In the lab, LaCo2As2 (I4/mmm) shows a saturation moment per atom of 0.2 μB (single crystal, 2 K, magnetization against field). Calculations on LaCo<sub>2</sub>As<sub>2</sub> (space group Fmmm) with r2SCAN+rVV10 yield a magnetization M of 0.39 Bohr magnetons per atom.
Calculations on Ba<sub>3</sub>NiO<sub>4</sub> (space group R-3c) (under uniaxial strain of +2.4% in the [11-20] direction, other dimensions fixed) with DFT (r2SCAN) yield a magnetization M of 0.25 Bohr magnetons per atom.
With SCAN, we obtain for MnTe (space group F-43m) a magnetization M of 2.50 Bohr magnetons per atom.
Calculations on KOsF<sub>6</sub> (potassium hexafluoroosmate(V)) (space group R-3m) with PBEsol+SOC yield a magnetization M of 0.35 Bohr magnetons per atom.
With r2SCAN+SOC, we obtain for Co<sub>2</sub>RuSi<sub>2</sub> (space group I4/mmm) (+2% isotropic strain within the (001) plane) a magnetization M of 0.37 Bohr magnetons per atom.
With optB88-vdW, we obtain for Fe<sub>2</sub>CoPtNi<sub>2</sub> (space group P4mm) (-1.6% isotropic strain within the (110) plane) a magnetization M of 1.42 Bohr magnetons per atom.
Calculations on PtNiCo4Fe2B4 (space group Amm2) with DFT (r2SCAN) yield a magnetization M of 0.96 Bohr magnetons per atom.
Measurements on CoPd3 (alloy, Fm-3m) find a saturation moment per atom of 0.85 μB (magnetic induction). With optB86b-vdW, we obtain for CoPd<sub>3</sub> (space group Pm-3m) a magnetization M of 0.79 Bohr magnetons per atom.
Calculations on Pb<sub>2</sub>Fe<sub>2</sub>OS<sub>2</sub>F<sub>2</sub> (space group I4/mmm) (at the lattice parameters of Ba<sub>2</sub>Fe<sub>2</sub>OS<sub>2</sub>F<sub>2</sub>) with DFT (r2SCAN) yield a magnetization M of 0.89 Bohr magnetons per atom.
In the lab, unstrained CoPt (P4/mmm) shows a saturation moment per atom of 1.2 μB (magnetization). Calculations on CoPt (space group P4/nmm) (at the lattice parameters of RuPt) with MS-PBEl yield a magnetization M of 1.12 Bohr magnetons per atom.
With HISS, we obtain for Cu<sub>2</sub>SnSiO<sub>6</sub> (space group Pmm2) ([100]–[010] shear strain: +2.25%) (remark: not the ground state) a magnetization M of 0.20 Bohr magnetons per atom.
With BEEF-vdW, we obtain for SnFe<sub>3</sub>Ge<sub>2</sub> (space group P6/mmm) (-0.5% uniaxial deformation along [11-20]) a magnetization M of 0.84 Bohr magnetons per atom.
Calculations on TiCoGe (space group P-62m) (under uniaxial strain of -3.6% in the [11-20] direction, other dimensions fixed) with optB88-vdW yield a magnetization M of 0.02 Bohr magnetons per atom.
Calculations on Pb<sub>2</sub>CrO<sub>4</sub> (space group I4/mmm) (at the lattice parameters of Ba<sub>2</sub>CrO<sub>4</sub>) with LDA+U yield a magnetization M of 0.29 Bohr magnetons per atom.
Calculations on FeNiP (space group P-62m) with hybrid DFT (HSE06) yield a magnetization M of 0.99 Bohr magnetons per atom.
In the lab, unstrained NbCo2Al (Fm-3m) shows a saturation moment per atom of 0.3375 μB. With WC, we obtain for Heusler NbCo<sub>2</sub>Al (space group Fm-3m) ([001]–[110] shear strain: +4.5%) a magnetization M of 0.50 Bohr magnetons per atom.